Computed values

Formula; Symmetry; Case; Functional; Result; experiment
MgS3Ti; R-3; -; PET-OMAD-S (machine-learned potential); bulk modulus 77 GPa; -
AlB2-type B2Mg; P6/mmm; -; DFT (LDA); "density of states within about 0.2 eV of the Fermi level 0.230 states/eV per atom; mean Fermi velocity 8.444 10⁵ m/s"; -
delafossite AgInO2; -; biaxially strained by +1.5% in the (0001) plane; DFT-PBEsol; bulk modulus 116 GPa; -
3C-SiC; F-43m; +4.5% biaxial strain in the (110) plane; DFT-PBEsol; "Poisson's ratio (Hill average) 0.109; longitudinal speed of sound in a polycrystal 11.35 km/s; transverse speed of sound in a polycrystal 7.523 km/s; elastic Debye temperature 1096 K"; "unstrained SiC (3C (β), F-43m): Poisson's ratio 0.14; unstrained SiC (3C, F-43m): Debye temperature 1200 K; unstrained SiC (cubic, F-43m): longitudinal speed of sound 11.2 km/s; unstrained SiC (phase not stated): transverse speed of sound 7.5 km/s (ceramic, 298 K, hot-pressed)"
B2Ti; P6/mmm; in the unit cell of ZrB2; DFT (r2SCAN); resistivity at 300 K 13.7 μΩ cm; unstrained B2Ti (P6/mmm): resistivity 9 μΩ cm (298 K, probably sintered sample)
AuInPdSn; P3m1; -; DFT-PBEsol; resistivity at 300 K 11.7 μΩ cm; -
cubic CdTe; -; -; LAK; volume 37.5 Å³ per atom; volume 34.01 Å³/atom (diffraction)
K; Im-3m; at 4 GPa; DFT-PBE; theoretical band gap 0.00 eV; K (bcc, Im-3m) at ambient pressure: band gap 0 eV (a metal, no gap)
AuRh2Sc3; P-3m1; -; PET-OMAD-S (machine-learned potential); energy of formation -0.90 eV per atom; -
ZnTe; F-43m; at 2 GPa; DFT-PBEsol; "Poisson's ratio (Hill average) 0.323; longitudinal speed of sound in a polycrystal 3.955 km/s; transverse speed of sound in a polycrystal 2.021 km/s; elastic Debye temperature 224.9 K"; ZnTe (F-43m) at ambient pressure: Poisson's ratio 0.3, longitudinal speed of sound 3.8 km/s (298 K), Debye temperature 223 K
wurtzite AlP; P63mc; -; PET-OMAD-S (machine-learned potential); "elastic constant C44 33.35 GPa; Poisson's ratio (Hill average) 0.290; Vickers hardness (empirical estimate) 6.077 GPa; longitudinal speed of sound in a polycrystal 7.606 km/s; transverse speed of sound in a polycrystal 4.139 km/s; elastic Debye temperature 502.4 K"; "AlP (F-43m): Debye temperature 687 K (300 K); AlP (zincblende, F-43m): Vickers hardness 9.4 GPa"
Mo2NP; P-6m2; -; DFT-PBEsol; "resistivity times mean free path, ρλ (in the basal plane) 10.09 10⁻¹⁶ Ω m²; resistivity times mean free path, ρλ (along c) 6.155 10⁻¹⁶ Ω m²"; -